* LuBr2 (space group P-3m1, #164): r²SCAN+rVV10 total magnetic moment per atom 0.00 μB/atom
* CsCl-type ScCu: r2SCAN theoretical density 5.32 g/cm3, energy above the convex hull of competing phases -36 meV/atom, atomisation energy per atom 4.23 eV/atom, electronic density of states at the Fermi level N(E_F) 0.62 per eV per atom
* HfNb3GaC3 (space group P3m1, #156): PBEsol formation energy from the elements -0.74 eV/atom
* CdSnS2 (space group R-3m, #166): r2SCAN theoretical density 5.45 g/cm3
* RaBaSn2O6 (space group Fm-3m, #225): r2SCAN ion-clamped dielectric constant (r²SCAN) 4.50
* LaYTc4Si4 (space group P4/mmm): r2SCAN (remark: the magnetic order is undecided) max. atomic moment 0.32 μ_B, net magnetization 0.00 T, absolute spin polarisation at the Fermi level 0.0 %, energy by which FM order is favored over the best competing order -1 meV per magnetic atom
* LaB2C4 (space group Cc, #9): PBEsol mean atomic volume 11.8 Å^3/atom
* Sr2LaGa2N3 (space group I4/mmm): r2SCAN formation energy from the elements -0.90 eV/atom
* BaSrHfGeO6 (space group F-43m): HSE06 computed band gap E_g 6.25 eV
* CaPbO2 (space group C2/c, #15): r2SCAN formation energy from the elements -2.11 eV/atom
* TbScTa2O8 (space group C2): PBEsol mean atomic volume 11.5 Å^3/atom
* BaAgP (space group P63/mmc, #194): r²SCAN+rVV10 electron effective mass m* 0.52 m0
* PdTl2 (space group I4/mcm): r2SCAN α_sol (flat surface) 29 %, quasi-static Q_LSPR (−ε_1/ε_2) at 633 nm 1.04, optical reflectivity at a wavelength of 633 nm 74 %, T_vis (daylight, 10 nm thick film) 28 %
* Nb2PTe2 (space group P-3m1, #164): r²SCAN+rVV10 theoretical density 6.88 g/cm3, energy above the convex hull of competing phases 36 meV/atom, atomisation energy per atom 5.16 eV/atom, electronic density of states at the Fermi level N(E_F) 0.41 per eV per atom
* LiNbO3-type magnesium titanate: HSE06 (remark: without LO-TO splitting) highest phonon wavenumber at q = 0 (without LO–TO splitting) 816 1/cm [experimental value: MgTiO3 (R-3): highest zone-centre phonon = 714 cm⁻¹ (powder, 293 K, Raman spectroscopy)]
* LiAl(CN2)2 (space group C2/m, #12): rev-vdW-DF2 mean atomic volume 9.8 Å^3/atom
* Ti7Ru4Cu4 (space group I4/mmm, #139): r2SCAN spin polarization P of the electric current (P < 0 for minority spin) 0.0 %, minimum directional plasma frequency 0.89 eV, ω_p (maximum over directions) 3.61 eV, ρλ product 21.1 10⁻¹⁶ Ω m², (ρλ)_min (best transport axis) 14.7 10⁻¹⁶ Ω m², resistivity scaling figure of merit ρ_0 × λ (worst axis) 169.9 10⁻¹⁶ Ω m²
* Tl2FeIF4 (space group Amm2, #38): r2SCAN theoretical density 6.57 g/cm3, energy above the convex hull of competing phases 35 meV/atom, atomisation energy per atom 3.68 eV/atom
* CaNiAu2 (space group Cmcm, #63): r²SCAN, for the best-conducting or the mean polarisation (remark: above a zero of ε1 at 4.18 eV that is too damped to count) ħω_p of the lowest plasmon (most conductive polarisation or polarisation average) 8.92 eV
* TlRu3Te3 (space group P63/m, #176): r²SCAN+rVV10 formation energy from the elements -0.07 eV/atom
* NaLi2AsS4 (space group I-42m, #121): r2SCAN computed minimum direct band gap 2.26 eV
* Rb2TlGe3F9 (space group P3m1, #156): r2SCAN theoretical density 4.32 g/cm3, atomisation energy per atom 3.96 eV/atom
* hP16-WB3 (space group P63/mmc): r2SCAN total magnetic moment per atom 0.00 μB/atom
* TaC2O4 (space group Fmmm, #69): r²SCAN+rVV10 formation energy from the elements -1.72 eV/atom
* Sr2GaNbO6 (space group I4/m, #87): r2SCAN mean atomic volume 12.3 Å^3/atom
* HgAuF5 (space group P-1, #2): optB86b-vdW formation energy from the elements -1.26 eV/atom
* BaRu2B2 (space group I4/mmm): PBEsol bulk resistivity at room temperature 104.6 μΩ·cm
* YPt3H3 (space group P63/mmc, #194): HSE06, intrinsic part, bands filled at 300 K intrinsic spin Hall conductivity calculated with HSE06 345 ħ/e S/cm, unconventional spin Hall conductivity (HSE06, spin polarisation along the spin flow) 159 ħ/e S/cm
* 2H-YCuO2 (space group P63/mmc): HSE06 mean atomic volume 15.3 Å^3/atom
* Sr2Pb3 (space group P4/mbm, #127): r2SCAN total magnetic moment per atom 0.00 μB/atom
* nickel disilicide (space group Fm-3m, #225): r2SCAN formation energy from the elements -0.35 eV/atom [experimental value: formation enthalpy = -94.2 kJ/mol, or -0.325 eV/atom (298 K)]
* rubidium hexafluorobromate (space group R-3, #148): r2SCAN mean atomic volume 15.9 Å^3/atom